DFT results

B2 nickel monoaluminide in Pm-3m, -1% uniaxial strain along [111] | GGA-PBE | lattice constant a: 2.886 Å | density: 5.918 g/cm³ | mean distance to the nearest neighbour: 2.479 Å | shortest distance from Al to its first shell of neighbours: 2.479 Å | longest distance from Al to its first shell of neighbours: 2.506 Å | mean transverse strain: 0.198 %; vs measured: unstrained NiAl (CsCl type, Pm-3m): a = 2.88 Å (298 K); unstrained NiAl (Pm-3m): density 5.86 g/cm³
AlBN2 in P-3m1 | PBE+D3(BJ) | lattice constant a: 2.868 Å | density: 2.233 g/cm³ | mean distance to the nearest neighbour: 1.656 Å
AuBiTe4 in P2/m | GGA-PBEsol | lattice constant a: 5.837 Å | lattice constant b: 4.188 Å | lattice constant c: 7.353 Å | density: 8.469 g/cm³ | mean distance to the nearest neighbour: 2.829 Å | β of the conventional cell: 91.58 °
LiMg2Ag in Fm-3m, -0.75% uniaxial strain along [111] | r²SCAN | lattice constant a: 6.612 Å | density: 3.755 g/cm³ | mean distance to the nearest neighbour: 2.847 Å | shortest distance from Mg to its first shell of neighbours: 2.847 Å | longest distance from Mg to its first shell of neighbours: 2.869 Å | mean transverse strain: 0.095 %
B2NP in Cm, -1.5% biaxial strain in the (001) plane | GGA-PBEsol | lattice constant a: 10.56 Å | lattice constant b: 2.831 Å | lattice constant c: 6.996 Å | density: 3.299 g/cm³ | mean distance to the nearest neighbour: 1.676 Å | shortest distance from B to its first shell of neighbours: 1.539 Å
Eu2CdSi3 in Fddd | PBE+U | lattice constant a: 8.512 Å | lattice constant b: 14.76 Å | lattice constant c: 18.36 Å
Co3Cu3Sn2 in Pmm2, -1.5% uniaxial strain along [010] | GGA-PBEsol | lattice constant a: 4.260 Å | lattice constant b: 5.255 Å | lattice constant c: 4.592 Å | density: 9.772 g/cm³ | mean distance to the nearest neighbour: 2.550 Å | shortest distance from Co to its first shell of neighbours: 2.525 Å
KFeTe2 in C2/c, +1.5% biaxial strain in the (010) plane | GGA-PBE | lattice constant a: 7.918 Å | lattice constant b: 12.58 Å | lattice constant c: 6.021 Å | density: 4.215 g/cm³ | mean distance to the nearest neighbour: 2.831 Å | shortest distance from Fe to its first shell of neighbours: 2.549 Å
ordered W0.25Mo0.75O3 in Pm, +0.75% biaxial strain in the (001) plane | rev-vdW-DF2 | lattice constant a: 3.898 Å | lattice constant b: 3.749 Å | lattice constant c: 14.00 Å | density: 5.385 g/cm³ | mean distance to the nearest neighbour: 1.780 Å | shortest distance from W to its first shell of neighbours: 1.711 Å
TiNb2TaC4 in P2/m, +2.4% biaxial strain in the (100) plane | GGA-PBE | lattice constant a: 5.380 Å | lattice constant b: 3.218 Å | lattice constant c: 5.582 Å | density: 8.471 g/cm³ | mean distance to the nearest neighbour: 2.238 Å | shortest distance from Ti to its first shell of neighbours: 2.229 Å
TiVO4 in Pmn2_1 | GGA-PBE | lattice constant a: 2.903 Å | lattice constant b: 9.272 Å | lattice constant c: 4.626 Å | density: 4.343 g/cm³ | mean distance to the nearest neighbour: 1.905 Å
B2 MgAu in Pm-3m | GGA-PBE | lattice constant a: 3.303 Å | density: 10.19 g/cm³ | mean distance to the nearest neighbour: 2.861 Å | shortest distance from Au to its first shell of neighbours: 2.861 Å | longest distance from Au to its first shell of neighbours: 2.861 Å; vs measured: a = 3.259 Å (CsCl type)
Mn3CuAu2Sn2 in Amm2, -1% uniaxial strain along [100] | GGA-PBE | lattice constant a: 4.458 Å | lattice constant b: 5.841 Å | lattice constant c: 10.39 Å | density: 10.55 g/cm³ | mean distance to the nearest neighbour: 2.774 Å | shortest distance from Au to its first shell of neighbours: 2.790 Å
Li2SrTa2O7 in I4/mmm | GGA-PBEsol | lattice constant a: 3.947 Å | lattice constant c: 18.17 Å | density: 6.750 g/cm³ | mean distance to the nearest neighbour: 2.033 Å; vs measured: a = 3.95, c = 18.2 Å (diffraction)
Hf2CN in R-3m, +1% uniaxial strain along [0001] | DFT-LDA | lattice constant a: 3.194 Å | lattice constant c: 15.83 Å | density: 13.64 g/cm³ | mean distance to the nearest neighbour: 2.263 Å | shortest distance from C to its first shell of neighbours: 2.258 Å | longest distance from C to its first shell of neighbours: 2.258 Å
FePtNi6 in Pmm2, -0.5% biaxial strain in the (001) plane | GGA-PBE | lattice constant a: 4.119 Å | lattice constant b: 5.092 Å | lattice constant c: 4.432 Å | density: 10.77 g/cm³ | mean distance to the nearest neighbour: 2.505 Å | shortest distance from Pt to its first shell of neighbours: 2.546 Å
V3NiAl2C in Fd-3m | GGA-PBE | lattice constant a: 11.06 Å
ferric antimonate in Cmmm, -1.2% uniaxial strain along [010] | r²SCAN | lattice constant a: 6.450 Å | lattice constant b: 6.615 Å | lattice constant c: 3.097 Å | density: 6.073 g/cm³ | mean distance to the nearest neighbour: 1.982 Å | shortest distance from Sb to its first shell of neighbours: 1.958 Å; vs measured: unstrained FeSbO4 (rutile, P42/mnm): density 6 g/cm³ (powder)
tetragonal barium iron arsenide, -2.25% biaxial strain in the (110) plane | GGA-PBE (remark: doubtful) | lattice constant a: 3.955 Å | lattice constant c: 12.34 Å | density: 6.868 g/cm³ | mean distance to the nearest neighbour: 2.515 Å | shortest distance from As to its first shell of neighbours: 2.310 Å | longest distance from As to its first shell of neighbours: 2.310 Å; vs measured: unstrained BaFe2As2 (tetragonal, I4/mmm): a = 3.96, c = 12.99 Å (298 K)
Ni3Zn3GaSb in Amm2, +2.4% biaxial strain in the (001) plane | GGA-PBEsol | lattice constant a: 4.327 Å | lattice constant b: 5.547 Å | lattice constant c: 9.154 Å | density: 8.522 g/cm³ | mean distance to the nearest neighbour: 2.526 Å | shortest distance from Ga to its first shell of neighbours: 2.508 Å
YScInN3 in Imm2 | GGA-PBEsol | lattice constant a: 3.305 Å | lattice constant b: 4.685 Å | lattice constant c: 9.806 Å | density: 6.358 g/cm³ | mean distance to the nearest neighbour: 2.282 Å | shortest distance from Y to its first shell of neighbours: 2.344 Å
Ti3CN2 in C2/m | r²SCAN | lattice constant a: 9.534 Å | lattice constant b: 4.261 Å | lattice constant c: 6.030 Å | density: 5.251 g/cm³ | mean distance to the nearest neighbour: 2.116 Å | β of the conventional cell: 108.5 °
NbRhCo2 in P4/mmm | GGA-PBEsol | lattice constant a: 3.699 Å | lattice constant c: 3.644 Å | density: 10.45 g/cm³ | mean distance to the nearest neighbour: 2.596 Å
HfWN2 in P-6m2, at 4 GPa | r²SCAN | lattice constant a: 2.930 Å | lattice constant c: 5.758 Å | density: 15.14 g/cm³ | mean distance to the nearest neighbour: 2.176 Å | shortest distance from N to its first shell of neighbours: 2.127 Å | longest distance from N to its first shell of neighbours: 2.578 Å